Calculated properties

DFT-r2SCAN run on BaLi2I4 (space group Cccm, orthorhombic) finished: heat of formation = -1.67 eV atom⁻¹
r2SCAN+rVV10 run on AlAsO3 (space group Pnma) finished: mass per unit volume = 5.10 g/cc, ΔE vs. competing phases = 217 meV/atom, crystal binding energy relative to isolated atoms = 5.18 eV atom⁻¹
r2SCAN+rVV10 run on Bi2Pt3S2 (space group I2_13, cubic) finished: mass per unit volume = 11.76 g/cc, crystal binding energy relative to isolated atoms = 4.56 eV atom⁻¹, DOS at the Fermi level = 0.19 per eV per atom
r2SCAN+U run on CaCoTiP3O12 (space group R3c, rhombohedral) finished: calculated minimum direct band gap = 1.57 eV
the RPA on the rivals' mixture (on r2SCAN's orbitals) run on Nb2BN (space group Cmcm, orthorhombic) finished: ΔE_RPA relative to the competing phase mixture = 8 meV/atom
HSE06 with independent particles, at long wavelengths run on Sr2La2MgTi3O12 (space group P1) finished: Δn(ω→0) (IPA on HSE06 bands) = 0.021, long-wavelength refractive index (HSE06-IPA) = 2.10
DFT-r2SCAN run on Ni3Fe2 (space group C2/m, monoclinic) finished: largest atomic magnetic moment = 3.03 Bohr magnetons, saturation magnetisation μ_0M_s = 1.68 T, abs((N_↑ − N_↓)/(N_↑ + N_↓)) at E_F = 59 %, energy by which FM order is favored over the best competing order = 88 meV per magnetic atom [observed: Fe0.4Ni0.6 (alloy, Fm-3m): saturation moment per atom 1.5 μB (magnetisation)]
r2SCAN+rVV10 run on CaBaF4 (space group Cmc2_1, orthorhombic) finished: V/N = 17.2 A^3/atom
r2SCAN, of the electrons alone, at long wavelengths run on orthorhombic GaScSr2O5 finished: birefringence = 0.033, refractive index = 1.911
a calculation of effective masses (r2SCAN on HSE06's structure, without spin-orbit coupling) run on gallium dibromide (GaBr2) (space group Pnna, orthorhombic) finished: electron DOS mass = 1.26 m0, hole density-of-states effective mass = 11.80 m0, avg. m_h* = 10.25 m0, smallest splitting between the lowest and next conduction bands near the conduction band minimum = 0.05 eV, lightest principal electron mass = 0.73 m0, largest principal value of the conduction-band effective mass tensor = 1.62 m0
r2SCAN+U run on chromium niobate (CrNbO4) (space group C2/m, monoclinic) finished: largest atomic magnetic moment = 2.38 Bohr magnetons, saturation magnetisation μ_0M_s = 0.00 T, energy by which FM order is favored over the best competing order = -2 meV per magnetic atom
DFT-PBEsol run on hexagonal dinickel silicide(0001), spin polarisation off finished: surface energy σ = 2.11 J m⁻²
r2SCAN+rVV10 run on Sn4TiO10 (space group P-1, triclinic) finished: mass per unit volume = 6.47 g/cc, ΔE vs. competing phases = 20 meV/atom, crystal binding energy relative to isolated atoms = 5.37 eV atom⁻¹
r2SCAN+rVV10 run on InAgTeSe (space group I2_12_12_1, orthorhombic) finished: r2SCAN-BTE κ_l ∥ a at room temperature = 0.68 W/mK, lattice thermal conductivity along the b axis at room temperature (BTE, r2SCAN) = 0.77 W/mK, lattice thermal conductivity κ_L in the c direction at room temperature from the phonon BTE with the r2SCAN functional = 0.63 W/mK, phonon MFP at 50% of cumulative κ_L at room temperature from the Boltzmann transport equation with r2SCAN = 12.2 nm, directionally averaged lattice thermal conductivity κ_l at room temperature for a monoisotopic composition (Peierls–Boltzmann equation, r2SCAN) = 0.70 W/mK, relative weight of four-phonon processes in the scattering of heat-conducting phonons at room temperature (r2SCAN Boltzmann transport) = 36.6 %
perturbation theory (r2SCAN) run on magnesium zirconate (MgZrO3) (space group R3c, rhombohedral) finished: high-frequency dielectric constant used as input to AMSET = 4.0
G0W0 with spin-orbit coupling run on InZn2AgTe4 (space group I-4, tetragonal) finished: calculated electronic band gap = 1.22 eV
Boltzmann equation in the hybrid HSE06 run on CsSbTeO6 (space group Imma, orthorhombic) finished: fractional contribution of the wave-like channel to κ_ph at room temperature (BTE, HSE06 force constants) = 5.20 %, ratio of κ_L along the most conductive direction to that along the least conductive at room temperature (Boltzmann transport, HSE06) = 1.14, lowest principal lattice thermal conductivity (LTC) at room temperature from an HSE06 phonon BTE calculation = 6.14 W/mK, mean relative phonon linewidth at room temperature (HSE06) = 1.3 %, HSE06 lattice thermal conductivity κ_lat at room temperature, averaged over x, y and z = 6.48 W/mK
DFT-r2SCAN run on Ga6Ca5O14 (space group Cmc2_1, orthorhombic) finished: total magnetic moment per atom = 0.00 μ_B/atom
DFT-r2SCAN run on NiZnF6 (space group R-3, rhombohedral) finished: mass per unit volume = 4.47 g/cc, ΔE vs. competing phases = -98 meV/atom, crystal binding energy relative to isolated atoms = 3.48 eV atom⁻¹
DFT-r2SCAN run on Fe3Ge(211) (space group Pm-3m, cubic) finished: surface energy σ = 1.99 J m⁻²
DFT-r2SCAN run on AlZnON (space group Pmc2_1, orthorhombic) finished: largest principal value of the r2SCAN BTE lattice thermal conductivity tensor at room temperature = 28.95 W/mK
DFT-HSE06 run on CsAs3O8 (space group C2/c, monoclinic) finished: calculated minimum direct band gap = 4.65 eV, mass per unit volume = 4.55 g/cc
HSE06, without spin-orbit coupling run on aluminum tetraoxycarbide (Al4CO4) (space group Cmc2_1, orthorhombic) finished: calculated bandgap of the photodiode absorber = 5.18 eV
DFT-r2SCAN run on Ni3SrGe2(11-20) (space group P6_3/mmc, hexagonal), spin polarisation off finished: surface energy σ = 1.30 J m⁻²
DFT-r2SCAN run on Ti2Sc2O7 (space group C2/m, monoclinic) finished: maximum zone-center phonon frequency without the nonanalytic correction = 886 1/cm, Raman efficiency of the most intense line between 120 and 400 cm⁻¹ = 171.7 10⁻⁹ per cm and steradian, fraction of the full spectrum's integrated Raman intensity due to the strongest line from 120 to 400 cm⁻¹ = 16 %, differential Raman cross-section per unit volume summed over all non-LO lines between 120 and 400 cm⁻¹ = 574.0 10⁻⁹ per cm and steradian
r2SCAN+rVV10 run on NdLaTe3 (space group Pnma, orthorhombic) finished: r2SCAN-BTE κ_l ∥ a at room temperature = 1.63 W/mK, lattice thermal conductivity along the b axis at room temperature (BTE, r2SCAN) = 2.17 W/mK, lattice thermal conductivity κ_L in the c direction at room temperature from the phonon BTE with the r2SCAN functional = 1.12 W/mK, phonon MFP at 50% of cumulative κ_L at room temperature from the Boltzmann transport equation with r2SCAN = 16.0 nm, directionally averaged lattice thermal conductivity κ_l at room temperature for a monoisotopic composition (Peierls–Boltzmann equation, r2SCAN) = 1.66 W/mK, relative weight of four-phonon processes in the scattering of heat-conducting phonons at room temperature (r2SCAN Boltzmann transport) = 6.1 %
DFT-PBEsol run on SnZr3O8(101) (space group P2, monoclinic) finished: surface energy σ = 1.89 J m⁻²
r2SCAN with independent particles and r2SCANh's gap, at long wavelengths run on TiGe2O6 (space group P4_2/mnm, tetragonal), gap: own, wavelength: 589, thickness: 500 finished: static refractive index in the independent-particle approximation = 2.131, IPA birefringence Δn(0) in the static limit = 0.142
DFT-HSE06 run on Nb6Sr14O29 (space group P1, triclinic) finished: calculated minimum direct band gap = 5.14 eV, calculated band gap with SOC = 5.07 eV, mass per unit volume = 4.88 g/cc, ΔE vs. competing phases = 41 meV/atom
Boltzmann equation in r2SCAN+rVV10 run on PdNa2Se2 (space group Cmc2_1, orthorhombic) finished: wave-like tunneling fraction of the lattice thermal conductivity at room temperature from the Boltzmann transport equation with r2SCAN = 9.00 %, ratio of largest to smallest principal lattice thermal conductivity at room temperature from the phonon Boltzmann equation at the r²SCAN level = 4.92, smallest principal value of the lattice thermal conductivity tensor at room temperature from the Boltzmann transport equation with r²SCAN = 0.77 W/mK, mean phonon Γ/ω at room temperature (r2SCAN BTE) = 3.40 %, r²SCAN+rVV10 κ_l,avg at room temperature = 1.84 W/mK
DFT-r2SCAN run on CuLi3F6 (space group R-3, rhombohedral) finished: shear modulus = 27 GPa, E-modulus = 71 GPa
r2SCAN+rVV10 run on L10 PtNi(201) (space group P4/mmm, tetragonal) finished: surface energy σ = 2.41 J m⁻²